First-principles data

At the r²SCAN level, monoclinic LiYO2 shows a G of 50 GPa and an E of 132 GPa.
According to r²SCAN, the (0001) surface of YRu2O6 in P-31m has a surface energy of 1.2 J/m².
According to RPBE, the (111) face of orthorhombic NiGe2 in Cmce, no. 64 (nonmagnetic calculation) has a surface energy of 0.6 J/m².
At the r²SCAN level, the (001) surface of Rh3Sn in Pm-3m shows a surface energy of 1.9 J/m².
At the HSE06 level, zircon-type NdCrO4 (remark: 4f levels left out) shows a calculated E_gap of 2.3 eV.
According to r²SCAN, orthorhombic HfMnAs in Pnma, no. 62 has a G of 76 GPa and an E of 192 GPa.
At the an optimally tuned hybrid (PBE-based) level, triclinic SbAs3Se6 in P-1, no. 2 shows a tuned short-range Fock exchange fraction α of 24.9 % and a spread Ω of the Wannier function used in the optimal tuning of 2.96 Å².
At the r²SCAN level, rhombohedral CdPtF6 in R-3, no. 148 shows a bulk modulus K of 33 GPa.
At the r²SCAN+rVV10 level, triclinic Sr5Mo2N7 in P-1, no. 2 shows a net magnetization of 0.0 μB/atom.
According to r²SCAN, hexagonal ordered In0.5Ga0.5Te in P6_3mc, no. 186 has a theoretical density of 5.27 g/cm³ and a cohesive energy of the solid of 2.88 eV per atom.
At the r²SCAN+U level, orthorhombic Gd2TiO5 (remark: the magnetic order is undecided) shows a highest magnetic moment on any atom of 6.87 μB, a μ_0M_s of 0.00 T and a FM stabilisation energy against the most favourable competing order of -3 meV per magnetic atom.
According to r²SCAN, the (110) surface of In3GaP4 in P-43m has a surface energy of 0.7 J/m².
According to r²SCAN, L12 TiPt3 in Pm-3m has an E_f of -0.9 eV per atom.
At the r²SCAN level, S_i in hexagonal Co2Al5 in P6_3/mmc, no. 194 shows a binding energy Eb of one inserted S atom of -1.91 eV, a ΔV on adding one S atom of 16.8 Å³ and a ΔM_tot of the cell on adding one S atom of 0.00 μB.
According to r²SCAN, tetragonal Fe3Co in P4/mmm, no. 123 has a highest magnetic moment on any atom of 2.90 μB, a μ_0M_s of 2.50 T and a modulus of the electron spin polarization P(EF) of 22 %. In the lab, Fe3Co (phase not stated) shows a saturation magnetisation of 2.504 T (298 K).
According to r²SCAN, tetragonal Zn3BeTe4 in I-42m, no. 121 has a bulk modulus K of 52 GPa.
At the optB86b-vdW level, rhombohedral LiPt2Bi4 in R-3m, no. 166 shows a theoretical density of 11.80 g/cm³, an energy above the convex hull of competing phases of 10 meV/atom and a DOS at the Fermi level of 0.30 per eV per atom.
According to HSE06, hexagonal KZnAs in P6_3/mmc, no. 194 has a net magnetization of 0.0 μB/atom.
According to r²SCAN+rVV10, cubic RuSe2 in Pa-3, no. 205 has a theoretical density of 8.16 g/cm³, an energy above the convex hull of competing phases of -204 meV/atom and a cohesive energy of the solid of 4.58 eV per atom. In the lab, RuSe2 (Pa-3) shows a density of 8.25 g/cm³ (pyrite) and a cohesive energy of 4.59 eV per atom (heats of formation).
At the r²SCANh level, wurtzite-derived orthorhombic ZnSnN2 in Pna2_1, no. 33 (elements: metals) shows an E_form of the lowest-energy stoichiometric antisite pair of 1.20 eV.
According to rev-vdW-DF2, RbSnBr3 in Pnma has an E_f of -1.2 eV per atom.
According to r²SCAN+U, spinel Co3O4 has a bulk modulus K of 220 GPa. When it is measured, the bulk modulus is 190.5 GPa (polycrystal, 295 K, resonant ultrasound spectroscopy).
At the r²SCAN+rVV10 level, K2BeSe2 in Ibam shows a calculated E_gap of 3.3 eV.
At the r²SCAN+U+rVV10 level, the (001) face of orthorhombic Fe10OF19 in Amm2, no. 38 shows a surface energy of 0.8 J/m².
According to r²SCAN, the (10-17) face of rhombohedral BaCu2Ga in R-3m, no. 166 has an electron work function of 2.7 eV.
At the r²SCAN+rVV10 level, triclinic Na6ZnZr3Si2O8(PO4)4 in P1, no. 1 shows a bulk modulus K of 79 GPa.
According to r²SCAN, orthorhombic Ca2SnO4 in Pbca, no. 61 has a G of 60 GPa and an E of 157 GPa.
At the DD-r²SCANH with spin-orbit coupling level, rhombohedral Se in R-3, no. 148 shows a calculated E_gap of 2.0 eV. As measured, it has a band gap of 1.9 eV (rhombohedral (Se6 rings)).
At the HSE06 level, monoclinic Cu2HgIn2S5 in Cm, no. 8 shows a calculated Eg (direct) of 0.75 eV and a calculated band gap including spin-orbit coupling of 0.75 eV.
According to r²SCAN, hexagonal Tl3BO3 in P6_3/m, no. 176 has an optical dielectric constant calculated with r2SCAN of 5.78.
At the r²SCAN+rVV10 level, monoclinic Ba2Ni5Ge4 in C2/m, no. 12 shows a volume per atom of 19 Å3/atom.
According to r²SCAN, the (332) surface of Zr4CuGe in P4/mcc has an electron work function of 3.9 eV.